Calculated properties

Crystal & Space group & Case & experiment & Theory & Remark & Result \\
\hline
La2FeAlO6 & P4/mmm & at 8 GPa & - & SCAN & doubtful & largest local magnetic moment (spin contribution) 3.586 μB \\
ZrGeSi & C2/c & - & - & PET-OMat-S (machine-learned potential) & - & cell volume per atom 17.6 A^3/atom \\
GaAl$_{2}$Sb$_{3}$ & I$\bar{4}$m2, #119 & -0.5% uniaxial strain along [001] & - & PBEsol & - & cell volume per atom 29.0 A^3/atom \\
ordered CdZr$_{0.5}$Ti$_{0.5}$O$_{3}$ & R3, #146 & - & - & PBE & - & computed smallest direct gap 2.491 eV \\
ordered AlTa$_{0.5}$Nb$_{0.5}$O$_{4}$ & Cm, #8 & - & - & r2SCAN+rVV10 & doubtful: it includes the strain energy of another functional's geometry & enthalpy of formation -3.19 eV per atom \\
ScGe$_{2}$TaO$_{6}$ & Fm$\bar{3}$m, #225 & - & - & PBE & - & cell volume per atom 13.1 A^3/atom \\
MgLaScO$_{4}$ & I4mm, #107 & - & - & HSE06 & - & computed bandgap 4.20 eV \\
ordered PtGe$_{0.25}$Si$_{0.75}$ & Pm, #6 & on the lattice of Ni4GeSi3 & - & PBE & - & electronic DOS in a window of about ±0.2 eV centered on the Fermi energy 0.211 states/eV per atom \\
KLaSn$_{2}$O$_{6}$ & P4/mmm, #123 & - & - & PBE & - & lattice constant a 4.095 angstrom; c-axis lattice parameter 8.260 angstrom; ρ 6.132 g cm⁻³; average nearest-neighbor distance 2.209 angstrom; shortest O nearest-neighbour distance 2.033 angstrom; maximum first-shell bond length around oxygen 2.097 angstrom \\
Si$_{2}$As$_{2}$O & Cmc2$_{1}$, #36 & on the lattice of Si2P2O & - & PBE & - & m$_{e}$* 0.31 m₀ \\
Al$_{4}$NPAs$_{2}$ & Cm, #8 & - & - & PBE & doubtful & Debye temperature from elastic wave velocities 463.4 K \\
alpha-cristobalite silicon dioxide & P4$_{1}$2$_{1}$2, #92 & - & highest zone-centre phonon = 1196 cm⁻¹ (powder, infrared spectroscopy) & LDA & without LO-TO splitting & maximum zone-center phonon frequency (no LO-TO splitting) 1188 cm⁻¹ \\
NbMoN$_{2}$ & P$\bar{3}$m1, #164 & - & - & r2SCAN & - & lattice constant a 2.888 angstrom; c-axis lattice parameter 5.757 angstrom; ρ 8.659 g cm⁻³; average nearest-neighbor distance 2.194 angstrom; shortest N nearest-neighbour distance 2.186 angstrom; maximum first-shell bond length around nitrogen 2.220 angstrom \\
Mo4S3Se4Te & Cm & - & - & GFN1-xTB (tight binding) & - & computed smallest direct gap 1.062 eV \\
monoclinic indium monoselenide & C2/m, #12 & +2.25% uniaxial strain along [010], other dimensions held & unstrained InSe (gamma (layered), R3m): highest zone-centre phonon = 227 cm⁻¹ (Raman) & PBE+D3(BJ) & without LO-TO splitting & maximum zone-center phonon frequency (no LO-TO splitting) 208 cm⁻¹ \\
ScAlN2 & Pna21 & - & - & PET-MAD-S 1.6+D3(BJ) (machine-learned potential) & - & cell volume per atom 12.0 A^3/atom \\